First-principles data

formula  symmetry  system  method  remark  average volume per atom [Å^3/atom]  lab value
SrPbGeSe4  Ama2, #40  -  LDA  -  26.6  -
fct PtFe  -  ε_biax = +0.8% in the (001) plane  optB88-vdW  not the ground state  14.1  unstrained PtFe (P4/mmm): volume 13.80 Å³/atom (diffraction)